TaNb₂MoW₁₂ (Fmmm)
functional: HSE12s
theoretical band gap: 0.00 eV

PdTl₂F₅ (P4/mmm), neutral interstitial Pd (Pdᵢ), 32-atom supercell
functional: r2SCAN-L
density of states within about 0.4 eV of the Fermi level: 0.224 states/eV per atom

Rb₂BaO₂ (C2/m), N at the O position (N_O), 1 out of 14
functional: PBEsol
remark: doubtful: the moment doesn't fit the electron count, so bands are partly filled on this k-mesh
net spin moment of the cell: 1.167 μB
largest spin moment on one atom: 1.373 μB

SrCuSeF(100) surface (P4/nmm), 6.0 Å thick film
functional: HSE06
theoretical band gap: 1.75 eV
expt.: SrCuSeF (P4/nmm): optical gap 2.8 eV (at an unstated temperature, by optical transmission, on a film)

silicon dioxide (P6₃22), Br at the O position (Br_O) (site 1 of 2), 1 out of 24
functional: r2SCAN+rVV10
theoretical widest gap near the Fermi level: 3.602 eV
theoretical gap between filled and empty levels: 1.411 eV
expt.: undoped SiO2 (amorphous, fused silica): band gap 9.0 eV (298 K)

InGa3As4 (P3m1), Pb substituting for In, 1 in 4
functional: PET-OMAD-S (machine-learned potential)
substitution energy: 1.08 eV

ScZrAl(100) surface (I4mm), 11.0 Å thick film
functional: HSE06
theoretical band gap: 0.00 eV

PtPd₄Bi (C2/m)
functional: PET-MAD-S 1.6 (machine-learned potential)
shear modulus (Hill average): 31.47 GPa
Young's modulus (Hill average): 88.23 GPa
Poisson's ratio (Hill average): 0.402
longitudinal speed of sound in a polycrystal: 3.718 km/s
transverse speed of sound in a polycrystal: 1.505 km/s
elastic Debye temperature: 199.2 K

La₂Mo₂O₇ (I4₁/amd), Se at the O position (Se_O) (next to 2 Mo), 1 out of 28
functional: HSE06
net spin moment of the cell: 16 μB
largest spin moment on one atom: 1.377 μB

Ti₂IrCo₂PtAl₂ (P4̄m2), Fe at the Co position (Fe_Co) (site 2 of 2), 25% Fe-doped
functional: revTPSS
density of states within about 0.4 eV of the Fermi level: 0.408 states/eV per atom
spin polarisation near the Fermi level: 62.86 %
net spin moment of the cell: 5.015 μB
largest spin moment on one atom: 1.246 μB

Pt₆Te₇I (R3m), large pair separation
functional: r2SCAN
density of states within about 0.4 eV of the Fermi level: 0.336 states/eV per atom

NbMo₃(110) surface (Fm3̄m), 11.2 Å thick film
functional: PBEsol
work function: 4.57 eV